TlAlPAs (Pmm2), at 1 GPa by DFT (PBE) → lattice parameter a 4.120 Å, b lattice parameter 4.160 Å, unit-cell parameter c 5.894 Å, theoretical density 5.544 g/cm^3, average nearest-neighbor distance ⟨dNN⟩ 2.480 Å, average distance from the Tl site to its 4 nearest neighbors 2.644 Å
RuCoNiSi6 (I4mm) by DFT (PBEsol) → lattice parameter a 3.790 Å, unit-cell parameter c 16.75 Å, theoretical density 5.346 g/cm^3, average nearest-neighbor distance ⟨dNN⟩ 2.322 Å
PbZr3O4F6 (Fm-3m), at 12 GPa by DFT (PBEsol) → lattice parameter a 10.68 Å, theoretical density 7.184 g/cm^3, average nearest-neighbor distance ⟨dNN⟩ 2.139 Å, shortest bond length from O to its first coordination sphere 2.106 Å, maximum first-shell bond length around oxygen 2.106 Å, volume change -5.902 %
MoSeTe (P63mc), at 2 GPa by rev-vdW-DF2 → lattice parameter a 3.392 Å, unit-cell parameter c 13.16 Å, theoretical density 7.666 g/cm^3, average nearest-neighbor distance ⟨dNN⟩ 2.601 Å, shortest bond length from Mo to its first coordination sphere 2.544 Å, maximum first-shell bond length around molybdenum 2.715 Å
TaMo2ReS8 (Pmm2), +1% (010) biaxial strain by PBE+D3(BJ) → lattice parameter a 3.195 Å, b lattice parameter 12.06 Å, unit-cell parameter c 5.533 Å, theoretical density 6.349 g/cm^3, average nearest-neighbor distance ⟨dNN⟩ 2.407 Å, shortest bond length from S to its first coordination sphere 2.396 Å
ordered W0.5Mo0.5N (Pmma) by r2SCAN meta-GGA → lattice parameter a 5.735 Å, b lattice parameter 2.847 Å, unit-cell parameter c 4.931 Å, theoretical density 12.70 g/cm^3, average nearest-neighbor distance ⟨dNN⟩ 2.172 Å
TaW3Mo2N6 (P3m1), -0.8% (0001) biaxial strain by r2SCAN meta-GGA → lattice parameter a 2.856 Å, unit-cell parameter c 17.35 Å, theoretical density 13.66 g/cm^3, average nearest-neighbor distance ⟨dNN⟩ 2.176 Å, shortest bond length from Mo to its first coordination sphere 2.201 Å, maximum first-shell bond length around molybdenum 2.237 Å
AuCu3Sn4 (C2/m) by DFT (PBE) → lattice parameter a 12.74 Å, b lattice parameter 4.268 Å, unit-cell parameter c 7.361 Å, theoretical density 8.748 g/cm^3, average nearest-neighbor distance ⟨dNN⟩ 2.640 Å, conventional unit cell angle β 125.1 deg
MoPt (Pmma) by DFT (PBEsol) → lattice parameter a 4.455 Å, b lattice parameter 2.718 Å, unit-cell parameter c 4.913 Å, theoretical density 16.25 g/cm^3, average nearest-neighbor distance ⟨dNN⟩ 2.718 Å [measured: a = 4.475, b = 2.729, c = 4.914 Å (on the paper's own axes); MoPt (phase not stated): density 15.7 g/cm³ (approximate)]
Mn2FeCo (Pmmm), +1% (001) biaxial strain by DFT-LDA → lattice parameter a 2.722 Å, b lattice parameter 3.940 Å, unit-cell parameter c 3.923 Å, theoretical density 8.865 g/cm^3, average nearest-neighbor distance ⟨dNN⟩ 2.388 Å, shortest bond length from Fe to its first coordination sphere 2.388 Å
In2BSbAs2 (Imm2), -0.75% (001) biaxial strain by DFT (PBEsol) → lattice parameter a 4.020 Å, b lattice parameter 12.01 Å, unit-cell parameter c 5.980 Å, theoretical density 5.889 g/cm^3, average nearest-neighbor distance ⟨dNN⟩ 2.301 Å, shortest bond length from B to its first coordination sphere 2.071 Å
ordered Hf0.5Ti0.5Si2 (Amm2), -1.5% (001) biaxial strain by DFT (PBE) → lattice parameter a 3.562 Å, b lattice parameter 3.558 Å, unit-cell parameter c 14.31 Å, theoretical density 6.200 g/cm^3, average nearest-neighbor distance ⟨dNN⟩ 2.508 Å, shortest bond length from Si to its first coordination sphere 2.387 Å
SnSi2O6 (C2) by DFT (PBEsol) → lattice parameter a 9.187 Å, b lattice parameter 4.864 Å, unit-cell parameter c 5.683 Å, theoretical density 3.543 g/cm^3, average nearest-neighbor distance ⟨dNN⟩ 1.669 Å, conventional unit cell angle β 90.64 deg
Ca3Ti2VO9 (Cmcm) by PBE+U → lattice parameter a 5.612 Å, b lattice parameter 9.352 Å, unit-cell parameter c 13.50 Å
VMnFe4 (P-6m2), +3% (0001) biaxial strain by DFT (PBEsol) (remark: doubtful) → lattice parameter a 4.735 Å, unit-cell parameter c 7.339 Å, theoretical density 7.672 g/cm^3, average nearest-neighbor distance ⟨dNN⟩ 2.407 Å, shortest bond length from V to its first coordination sphere 2.637 Å, maximum first-shell bond length around vanadium 2.875 Å
InB7N8 (Amm2) by rev-vdW-DF2 → lattice parameter a 2.595 Å, b lattice parameter 13.15 Å, unit-cell parameter c 9.367 Å, theoretical density 3.143 g/cm^3, average nearest-neighbor distance ⟨dNN⟩ 1.481 Å, shortest bond length from N to its first coordination sphere 1.350 Å
MgNi3V4O12 (C2/m) by PBE+U → lattice parameter a 10.39 Å, b lattice parameter 7.404 Å, unit-cell parameter c 7.382 Å, conventional unit cell angle β 134.6 deg
cesium hexachlorotellurate(IV) (Fm-3m), at 1 GPa by DFT (PBEsol) → lattice parameter a 10.17 Å, theoretical density 3.825 g/cm^3, average nearest-neighbor distance ⟨dNN⟩ 2.769 Å [measured: Cs2TeCl6 (J1_1 (K2PtCl6 type), Fm-3m) at ambient pressure: a = 10.45 Å; Cs2TeCl6 (cubic, Fm-3m) at ambient pressure: density 3.51 g/cm³]
PtPd3Ge2Si2 (Pm), at 2 GPa by r2SCAN meta-GGA → lattice parameter a 5.651 Å, b lattice parameter 3.551 Å, unit-cell parameter c 6.130 Å, theoretical density 9.662 g/cm^3, average nearest-neighbor distance ⟨dNN⟩ 2.445 Å, shortest bond length from Pt to its first coordination sphere 2.403 Å
ordered MoSSe0.25Te0.75 (Pm) by r2SCAN+D3(BJ) → lattice parameter a 5.693 Å, b lattice parameter 3.314 Å, unit-cell parameter c 13.64 Å, theoretical density 6.283 g/cm^3, average nearest-neighbor distance ⟨dNN⟩ 2.484 Å, conventional unit cell angle β 91.32 deg
Al4P2AsSb (Pmm2), -2% uniaxial strain along [010] by DFT (PBEsol) → lattice parameter a 4.028 Å, b lattice parameter 7.899 Å, unit-cell parameter c 5.738 Å, theoretical density 3.334 g/cm^3, average nearest-neighbor distance ⟨dNN⟩ 2.424 Å, shortest bond length from Al to its first coordination sphere 2.389 Å
SrPrMn2O6 (Pmn21) by PBE+U → lattice parameter a 7.768 Å, b lattice parameter 5.538 Å, unit-cell parameter c 5.545 Å
Hf3NbO8 (P-4m2), at 6 GPa by r2SCAN meta-GGA → lattice parameter a 3.533 Å, unit-cell parameter c 10.13 Å, theoretical density 9.928 g/cm^3, average nearest-neighbor distance ⟨dNN⟩ 2.044 Å, average distance from the Nb site to its 4 nearest neighbors 2.032 Å
TaCo12Ga3 (P4/mmm) by DFT (PBE) → lattice parameter a 3.654 Å, unit-cell parameter c 14.01 Å